In<sub>2</sub>TeCl<sub>6</sub> (No. 225)
functional: r2SCAN+rVV10
E<sub>form</sub>: -0.90 eV atom⁻¹

rhodium dihydride (RhH<sub>2</sub>) (No. 186)
functional: r2SCAN meta-GGA
E<sub>form</sub>: 0.03 eV atom⁻¹

RuB2-type osmium diboride
functional: r2SCAN meta-GGA
E<sub>form</sub>: -0.23 eV atom⁻¹

Hf<sub>2</sub>AlN MAX phase (No. 194)
functional: r2SCAN meta-GGA
E<sub>form</sub>: -1.17 eV atom⁻¹

Tl<sub>18</sub>VO<sub>4</sub>(PO<sub>4</sub>)<sub>5</sub> (No. 143)
functional: r2SCAN+rVV10
E<sub>form</sub>: -1.70 eV atom⁻¹

Ga4SeS3 (P3m1)
functional: r2SCAN+rVV10
E<sub>form</sub>: -0.74 eV atom⁻¹

AgSc<sub>3</sub>S<sub>4</sub> (No. 221)
functional: DFT (PBEsol)
E<sub>form</sub>: -1.59 eV atom⁻¹

NaLaMgWO<sub>6</sub> (No. 146)
functional: r2SCAN meta-GGA
E<sub>form</sub>: -2.88 eV atom⁻¹

RbGa<sub>7</sub> (No. 166)
functional: r2SCAN+rVV10
E<sub>form</sub>: -0.15 eV atom⁻¹

Ra<sub>2</sub>MoO<sub>5</sub> (No. 33)
functional: HSE06 hybrid DFT
E<sub>form</sub>: -2.51 eV atom⁻¹

BaSr3Cu8O16 (Pmmm)
functional: r2SCAN meta-GGA
E<sub>form</sub>: -1.45 eV atom⁻¹

ZnWN<sub>2</sub> (No. 194)
functional: HSE06 hybrid DFT
E<sub>form</sub>: -0.23 eV atom⁻¹

Cd<sub>3</sub>SCl<sub>4</sub> (No. 156)
functional: r2SCAN+D4
E<sub>form</sub>: -1.24 eV atom⁻¹

Dy<sub>4</sub>Pd<sub>5</sub>Bi<sub>4</sub> (No. 215)
functional: r2SCAN meta-GGA
E<sub>form</sub>: -0.95 eV atom⁻¹

CsBeF<sub>3</sub> (No. 221)
functional: r2SCAN meta-GGA
E<sub>form</sub>: -2.74 eV atom⁻¹

PtO2 (Pnma)
functional: r2SCAN meta-GGA
E<sub>form</sub>: -0.59 eV atom⁻¹
experiment: PtO2 (phase not stated): formation enthalpy = -0.464 eV/atom (298 K)

tetragonal BaLi2Se4Sn (I-42m, no. 121)
functional: r2SCAN+rVV10
E<sub>form</sub>: -1.36 eV atom⁻¹

Y<sub>2</sub>TiSiO<sub>7</sub> (No. 6)
functional: r2SCAN meta-GGA
E<sub>form</sub>: -3.51 eV atom⁻¹

titanium trisulfide (TiS<sub>3</sub>) (No. 11)
functional: r2SCAN+D4
E<sub>form</sub>: -1.16 eV atom⁻¹

TlCu<sub>2</sub>S<sub>2</sub> (No. 139)
functional: r2SCAN+rVV10
E<sub>form</sub>: -0.35 eV atom⁻¹

BaPb<sub>2</sub>S<sub>3</sub> (No. 139)
functional: HSE06 hybrid DFT
E<sub>form</sub>: -1.13 eV atom⁻¹

HgTh<sub>2</sub>N<sub>2</sub>S<sub>2</sub> (No. 137)
functional: HSE06 hybrid DFT
E<sub>form</sub>: -1.55 eV atom⁻¹

TaReO<sub>6</sub> (No. 146)
functional: DFT (PBEsol)
E<sub>form</sub>: -2.15 eV atom⁻¹

tetragonal lutetium pyrogermanate
functional: r2SCAN meta-GGA
E<sub>form</sub>: -2.82 eV atom⁻¹

D019 MoCo<sub>3</sub> (No. 194)
functional: r2SCAN meta-GGA
E<sub>form</sub>: 0.10 eV atom⁻¹
experiment: formation enthalpy = -21.2 kJ/mol (298 K, solid-electrolyte emf data)

LiMg<sub>2</sub>Pt<sub>2</sub>P<sub>2</sub> (No. 115)
functional: r2SCAN meta-GGA
E<sub>form</sub>: -0.66 eV atom⁻¹

IrI2Cl (C2/m)
functional: r2SCAN+rVV10
E<sub>form</sub>: -0.37 eV atom⁻¹

LaLuMg<sub>2</sub> (No. 225)
functional: r2SCAN meta-GGA
E<sub>form</sub>: -0.08 eV atom⁻¹

SiAsH (No. 11)
functional: HSE06+D3
E<sub>form</sub>: 0.03 eV atom⁻¹

3R-Nb<sub>2</sub>CS<sub>2</sub>
functional: r2SCAN+D3
E<sub>form</sub>: -1.01 eV atom⁻¹

LiSbP2O7 (P21)
functional: r2SCAN meta-GGA
E<sub>form</sub>: -2.19 eV atom⁻¹

(NF<sub>3</sub>)(BrF<sub>5</sub>) (No. 8)
functional: r2SCAN+D4
E<sub>form</sub>: -0.82 eV atom⁻¹